First-principles data

Ge4Li4Lu3Pt4Y (P-43m) was studied in HSE06, where its calculated density equals 10.66 g cm⁻³, its average nearest-neighbor distance equals 2.775 Å, its cell parameter a equals 6.437 Å, its average nearest-neighbor distance around Lu (CN = 8) equals 2.779 Å and its average nearest-neighbor distance around Y (CN = 8) equals 2.812 Å. Ga3In5 (Fmmm) was studied in r2SCAN, where its calculated density equals 6.992 g cm⁻³, its average nearest-neighbor distance equals 3.084 Å, its cell parameter a equals 8.712 Å, its b lattice parameter equals 8.732 Å, its unit-cell edge length c equals 9.781 Å and its average nearest-neighbor distance around In (CN = 12) equals 3.212 Å. Within PBEsol, Co5Mn2RhTi8 (I4/mmm) is found to have a calculated density of 7.193 g cm⁻³, an average nearest-neighbor distance of 2.526 Å, a cell parameter a of 4.195 Å, a unit-cell edge length c of 23.36 Å, an average nearest-neighbor distance around Rh (CN = 14) of 2.749 Å and an average nearest-neighbor distance around Co (CN = 14) of 2.727 Å. Al3N4Y (Pm-3m) was studied in HSE06, where its calculated density equals 4.579 g cm⁻³, its average nearest-neighbor distance equals 2.172 Å, its cell parameter a equals 4.343 Å, its average nearest-neighbor distance around Y (CN = 6) equals 2.172 Å and its average nearest-neighbor distance around Al (CN = 6) equals 2.172 Å. Within HSE06, RbKTeBr4I2 (Cm) is found to have a calculated density of 3.790 g cm⁻³, an average nearest-neighbor distance of 2.938 Å, an average nearest-neighbor distance around K (CN = 5) of 3.526 Å and an average nearest-neighbor distance around Rb (CN = 5) of 3.614 Å. Cu4In4Mg3Pb3 (C2/m) was studied in PBEsol, where its calculated density equals 8.098 g cm⁻³, its average nearest-neighbor distance equals 2.855 Å, its cell parameter a equals 6.276 Å, its b lattice parameter equals 6.097 Å, its unit-cell edge length c equals 15.27 Å and its ∠(a, c) of the conventional cell equals 98.63 deg. Within r2SCAN, GeHfNb2Si2Zr3 (Amm2) is found to have a calculated density of 7.559 g cm⁻³, an average nearest-neighbor distance of 2.728 Å, a cell parameter a of 3.703 Å, a b lattice parameter of 12.54 Å, a unit-cell edge length c of 7.254 Å and an average nearest-neighbor distance around Hf (CN = 11) of 3.033 Å. Within HSE06, Ag4Bi3Li2Rb6Sb (Cm) is found to have a calculated density of 4.782 g cm⁻³, an average nearest-neighbor distance of 3.133 Å, a cell parameter a of 14.08 Å, a b lattice parameter of 12.23 Å, a unit-cell edge length c of 9.171 Å and a ∠(a, c) of the conventional cell of 131.4 deg. Bi3InNi2 (P42/mcm) was studied in r2SCAN, where its calculated density equals 10.35 g cm⁻³, its average nearest-neighbor distance equals 2.811 Å, its cell parameter a equals 6.495 Å, its unit-cell edge length c equals 6.539 Å and its average nearest-neighbor distance around Bi (CN = 4) equals 2.827 Å. Within HSE06, BaCd2Rb2S2Se2 (Cm) is found to have a calculated density of 4.211 g cm⁻³, an average nearest-neighbor distance of 2.859 Å, a cell parameter a of 17.17 Å, a b lattice parameter of 4.417 Å, a unit-cell edge length c of 8.527 Å and a ∠(a, c) of the conventional cell of 113.0 deg. AlGaRb2SSe3 (P1) was studied in r2SCAN, where its calculated density equals 3.557 g cm⁻³, its average nearest-neighbor distance equals 2.631 Å, its cell parameter a equals 6.008 Å, its b lattice parameter equals 7.085 Å, its unit-cell edge length c equals 7.110 Å and its average nearest-neighbor distance around Al (CN = 4) equals 2.360 Å. AgAuBiInSn (P3m1) was studied in r2SCAN, where its calculated density equals 8.668 g cm⁻³, its average nearest-neighbor distance equals 2.789 Å, its cell parameter a equals 4.667 Å, its unit-cell edge length c equals 15.18 Å, its average nearest-neighbor distance around Au (CN = 5) equals 2.754 Å and its average nearest-neighbor distance around Ag (CN = 5) equals 2.828 Å. Within PBEsol, BiAl2BO6 (C2) is found to have a calculated density of 5.127 g cm⁻³, an average nearest-neighbor distance of 1.637 Å, a cell parameter a of 7.887 Å, a b lattice parameter of 4.387 Å, a unit-cell edge length c of 7.117 Å and a ∠(a, c) of the conventional cell of 103.4 deg. F18NbTa2Zn3 (Immm) was studied in r2SCAN, where its calculated density equals 4.300 g cm⁻³, its average nearest-neighbor distance equals 1.969 Å, its cell parameter a equals 5.656 Å, its b lattice parameter equals 7.992 Å, its unit-cell edge length c equals 16.96 Å and its average nearest-neighbor distance around Nb (CN = 6) equals 2.015 Å. AgAuC4K2 (Pmmm) was studied in HSE06, where its calculated density equals 3.424 g cm⁻³, its average nearest-neighbor distance equals 1.934 Å, its average nearest-neighbor distance around Ag (CN = 2) equals 2.011 Å and its average nearest-neighbor distance around Au (CN = 2) equals 1.963 Å. InMgPd2 (P4/mmm) was studied in r2SCAN, where its calculated density equals 8.783 g cm⁻³, its average nearest-neighbor distance equals 2.786 Å, its average nearest-neighbor distance around Pd (CN = 12) equals 2.918 Å and its average nearest-neighbor distance around Mg (CN = 12) equals 2.918 Å. NiPd2Sn4 (P1) was studied in r2SCAN, where its calculated density equals 8.987 g cm⁻³, its average nearest-neighbor distance equals 2.689 Å, its average nearest-neighbor distance around Ni (CN = 8) equals 2.730 Å and its average nearest-neighbor distance around Pd (CN = 8) equals 2.756 Å. Within PBEsol, Mg5SSe4 (I-4) is found to have a calculated density of 3.072 g cm⁻³, an average nearest-neighbor distance of 2.512 Å, a cell parameter a of 9.292 Å, a unit-cell edge length c of 5.878 Å and an average nearest-neighbor distance around Mg (CN = 4) of 2.546 Å. AgCu2Y6Zn3 (I4mm) was studied in r2SCAN, where its calculated density equals 6.007 g cm⁻³, its average nearest-neighbor distance equals 3.042 Å, its average nearest-neighbor distance around Zn (CN = 8) equals 3.087 Å and its average nearest-neighbor distance around Ag (CN = 8) equals 3.110 Å. Within r2SCAN, Ge2Ni6Si2Ti (Amm2) is found to have a calculated density of 7.428 g cm⁻³, an average nearest-neighbor distance of 2.300 Å, a cell parameter a of 3.514 Å, a b lattice parameter of 6.636 Å, a unit-cell edge length c of 11.53 Å and an average nearest-neighbor distance around Ge (CN = 6) of 2.370 Å. MgO2Sr (P3121) was studied in HSE06, where its calculated density equals 3.912 g cm⁻³, its average nearest-neighbor distance equals 2.070 Å, its cell parameter a equals 5.688 Å, its unit-cell edge length c equals 6.542 Å and its average nearest-neighbor distance around Sr (CN = 4) equals 2.498 Å. Within r2SCAN, Cd2OTe (I-42d) is found to have a calculated density of 6.378 g cm⁻³, an average nearest-neighbor distance of 2.382 Å, a cell parameter a of 5.809 Å, a unit-cell edge length c of 11.37 Å and an average nearest-neighbor distance around Te (CN = 4) of 2.843 Å. Within HSE06, IrP2 (P21/c) is found to have a calculated density of 9.368 g cm⁻³, an average nearest-neighbor distance of 2.243 Å, a cell parameter a of 5.732 Å, a b lattice parameter of 5.784 Å, a unit-cell edge length c of 5.840 Å and a ∠(a, c) of the conventional cell of 111.5 deg. Experiment gives it a density of 9.32 g/cm³ (300 K) and a = 5.74, b = 5.79, c = 5.85 Å (powder, on the paper's own axes). Within r2SCAN, In4Al5GaAs8Bi2 (C2) is found to have a calculated density of 5.229 g cm⁻³, an average nearest-neighbor distance of 2.542 Å, a cell parameter a of 5.975 Å, a b lattice parameter of 29.92 Å, a unit-cell edge length c of 5.974 Å and a ∠(a, c) of the conventional cell of 90.00 deg. Ba2SrY3Ag3In3 (Imm2) was studied in PBEsol, where its calculated density equals 6.348 g cm⁻³, its average nearest-neighbor distance equals 3.251 Å, its cell parameter a equals 5.443 Å, its b lattice parameter equals 16.31 Å, its unit-cell edge length c equals 7.643 Å and its average nearest-neighbor distance around Sr (CN = 8) equals 3.221 Å. Within r2SCAN, AsHf4Ni2P (P-1) is found to have a calculated density of 11.74 g cm⁻³, an average nearest-neighbor distance of 2.483 Å, a cell parameter a of 6.333 Å, a b lattice parameter of 6.341 Å, a unit-cell edge length c of 7.548 Å and an average nearest-neighbor distance around P (CN = 2) of 2.301 Å. Mg3O5SrZn (Cm) was studied in r2SCAN, where its calculated density equals 4.498 g cm⁻³, its average nearest-neighbor distance equals 2.101 Å, its cell parameter a equals 10.06 Å, its b lattice parameter equals 3.067 Å, its unit-cell edge length c equals 8.107 Å and its ∠(a, c) of the conventional cell equals 115.4 deg. Within r2SCAN, In4PSb3 (P-43m) is found to have a calculated density of 5.439 g cm⁻³, an average nearest-neighbor distance of 2.698 Å, a cell parameter a of 6.392 Å, an average nearest-neighbor distance around P (CN = 4) of 2.625 Å and an average nearest-neighbor distance around Sb (CN = 4) of 2.819 Å. TiCuAg3Al (Amm2) was studied in r2SCAN, where its calculated density equals 8.183 g cm⁻³, its average nearest-neighbor distance equals 2.700 Å, its cell parameter a equals 4.574 Å, its b lattice parameter equals 4.619 Å, its unit-cell edge length c equals 8.875 Å and its average nearest-neighbor distance around Cu (CN = 14) equals 2.909 Å. Within HSE06, Ba4Ge3SiSr4 (P-43m) is found to have a calculated density of 3.896 g cm⁻³, an average nearest-neighbor distance of 3.404 Å, a cell parameter a of 7.875 Å, an average nearest-neighbor distance around Si (CN = 8) of 3.403 Å and an average nearest-neighbor distance around Ge (CN = 8) of 3.412 Å. Within PBEsol, CoIn2Y2 (C2/m) is found to have a calculated density of 6.859 g cm⁻³, an average nearest-neighbor distance of 2.689 Å, a cell parameter a of 11.53 Å, a b lattice parameter of 3.637 Å, a unit-cell edge length c of 11.49 Å and a ∠(a, c) of the conventional cell of 110.3 deg. InSb2 (P6/mmm) was studied in r2SCAN, where its calculated density equals 7.105 g cm⁻³, its average nearest-neighbor distance equals 3.115 Å and its average nearest-neighbor distance around Sb (CN = 11) equals 3.393 Å.